Computed values

LiLa₄AgO₈ in Cmmm
functional: r2SCAN
cell volume per atom: 14.7 Å3/atom

Cs3Au3Ga in C2/m
functional: r2SCAN
mean Bader basin volume V_Bader of Cs: 40.5 Å3
mean Bader basin volume V_Bader of Au: 38.1 Å3
mean Bader basin volume V_Bader of Ga: 20.9 Å3

KSrNpBr₆ in P3̄1c
functional: r2SCAN+U
distance between the nearest neptunium and bromine atoms: 2.92 Å
distance between the nearest strontium and bromine atoms: 3.05 Å
distance between the nearest potassium and bromine atoms: 3.32 Å

Y₂MgPt₃Ga₄ in P4̄m2
functional: r2SCAN
cell volume per atom: 18.8 Å3/atom

Sc₁₂Ni₅Ga in Immm
functional: r2SCAN
magnetization M: 0.00 μB/atom

Ca3Rh2 in R-3
functional: r2SCAN
worst-axis ρ_0λ: 41.0 ×10⁻¹⁶ Ω m²

VCuZn in Cmme
functional: r2SCAN
modulus of rigidity: 43.3 GPa
tensile modulus: 118 GPa
Poisson ratio: 0.36
volumetric mass density: 7.78 g cm⁻³
K: 144 GPa
universal elastic anisotropy (A_U): 3.1

Ba₂CuF₆ in I4/mmm
functional: r2SCAN
largest local spin moment inside an integration sphere: 0.74 μB

Fe₂Co₃Al in Cmmm
functional: r2SCAN
optical dielectric constant (real part, 633 nm): 1.2
imaginary permittivity ε″ at 633 nm: 23

Pt₇In in Fm3̄m
functional: r2SCAN
abs. cross section per particle volume (small sphere in water, 400–700 nm): 17 μm²/μm³
abs. cross section per particle volume (small sphere in water, 700–1350 nm): 2.5 μm²/μm³

Ni5P in C2/m
functional: r2SCAN
average Bader charge of Ni: 0.05 e
average Bader charge of P: -0.24 e

Pd5AgGe2 in Immm
functional: r2SCAN
cell volume per atom: 15.7 Å3/atom

Ca₂FeO₄ in I4/mmm
functional: r2SCAN+U
L* (CIELAB colour): 47
CIE 1976 a* coordinate: 1
b* coordinate in CIELAB colour space: -19
chroma C*: 19

tantalum oxytrifluoride in P4₂/mnm
functional: r2SCAN+rVV10
number of 5d electrons per tantalum atom in filled states: 2.1
centroid of the occupied Ta 5d PDOS (E_VBM = 0): -3.82 eV
number of 2p electrons per oxygen atom in filled states: 4.9
centroid of the occupied O 2p PDOS (E_VBM = 0): -1.31 eV
number of 2p electrons per fluorine atom in filled states: 5.5
centroid of the occupied F 2p PDOS (E_VBM = 0): -3.13 eV

CaMgPt₂Si₂ in P3̄m1
functional: r2SCAN
optical dielectric constant (real part, 633 nm): -4.6
imaginary permittivity ε″ at 633 nm: 8.6

CsTbMgTe₃ in Cmcm
functional: r2SCAN+rVV10
n-type DOS effective mass: 0.75 m_e
N_c at 300 K: 1.6e+19 per cm³
gap to the next-higher conduction band: 0.20 eV
effective mass (holes): 0.57 m_e
hole density-of-states effective mass: 0.91 m_e
effective DOS N_v (T = 300 K): 2.2e+19 per cm³

C₄H₁₀N₈NiS₂ in C2/c
functional: HSE06
theoretical VBM–CBM gap: 4.30 eV

C₁₆H₁₈Br₂N₂Zn in P2₁/m
functional: HSE06
theoretical min. direct gap: 2.70 eV
theoretical band gap including spin-orbit coupling: 2.66 eV

K₃Pu₂ZrS₆ in C2/m
functional: r2SCAN+rVV10
magnetic moment at the Pu site: 4.88 μB
magnetic moment at the Zr site: 0.24 μB

CuMg₂V₂O₈ in P2₁/c
functional: r2SCAN
n-type DOS effective mass: 3.6 m_e
N_c at 300 K: 1.7e+20 per cm³
E(next same-spin CB) − E(lowest CB): 0.02 eV
absolute energy difference between the majority- and minority-spin conduction band edges: 1.51 eV
effective mass (holes): 5.1 m_e
hole density-of-states effective mass: 5.5 m_e

Tl₃Sn₂TaS₆ in C2/m
functional: r2SCAN+rVV10 shifted to the HSE06 gap
theoretical excess of the optical onset over the energy gap: 0.19 eV
absorption threshold for vertical transitions at α = 10 μm⁻¹: 1.35 eV
direct absorption coefficient at 589 nm: 30 per μm
maximum theoretical PV efficiency for a 0.5-micrometer-thick absorber (direct absorption only): 24.8 %

NbMoTe₄ in C2/m
functional: r2SCAN+rVV10
cell volume per atom: 27.0 Å3/atom

GaCrGeO₆ in P4₂nm
functional: r2SCAN+U
magnitude of the Cr quadrupole coupling constant: 29.0 MHz
position of the highest-frequency peak in the chromium NQR spectrum: 14.7 MHz
V_zz at the Ge nucleus: 1.88 ×10²¹ V/m²
electric field gradient asymmetry η at the germanium nucleus: 0.08
magnitude of the Ge quadrupole coupling constant: 8.91 MHz
position of the highest-frequency peak in the germanium NQR spectrum: 1.48 MHz

ordered Ga₀.₅Al₀.₅PO₄ in C2
functional: r2SCAN
modulus of rigidity: 27.4 GPa
tensile modulus: 51.6 GPa
Poisson ratio: -0.06
volumetric mass density: 2.78 g cm⁻³
K: 15.3 GPa
universal elastic anisotropy (A_U): 1.2
measured: Ga0.5Al0.5PO4 (alloy, C2221): bulk modulus 19 GPa (synchrotron X-ray diffraction in a diamond anvil cell)